## SrBiZr7O16 (P1)
DFT-r2SCAN results
ΔE_f: -3.4 eV/atom

## TiCrAs (P-62m)
DFT-PBEsol results
ΔE_f: -0.7 eV/atom

## Sc8Sb4Se3 (C2/m)
DFT-r2SCAN results
calculated density: 4.97 g/cc
energy relative to the most stable decomposition products: 135 meV per atom
cohesive energy: 4.56 eV/atom
N(E_F): 0.57 per eV per atom

## Tl2ThTe3(100) surface (P21/m)
r²SCAN+rVV10 results
γ_surf: 0.2 J/m^2

## Zr4CoN2 (Cmcm)
DFT-r2SCAN results
atomic volume: 15 A^3/atom

## Li3NbO4 (I-43m)
DFT-r2SCAN results
atomic volume: 9 A^3/atom
observed: volume 9.30 Å³/atom (295 K, diffraction)

## CuBC4N4 (P-43m)
r²SCAN+rVV10 results
energy of the self-trapped hole level above the valence band maximum: 0.85 eV
E_ST(h⁺): 0.309 eV

## CaAl2Si2-type BaCd2As2
DFT-r2SCAN results
atomic volume: 28 A^3/atom

## MoRu4Al3 (I4/mmm)
DFT-r2SCAN results
CO adsorption energy (r2SCAN): -2.378 eV

## GdMoO4F (P21/c)
r²SCAN+U results
calculated energy band gap: 4.2 eV

## Ca2BeSi2O7(001) surface (P-421m)
r²SCAN+rVV10 results
semilocal IP: 3.32 eV
electron affinity χ from a semilocal functional: -2.44 eV

## Be15SnSe8S8 (Fmm2)
DFT-r2SCAN results
r2SCAN electronic dielectric constant: 5.88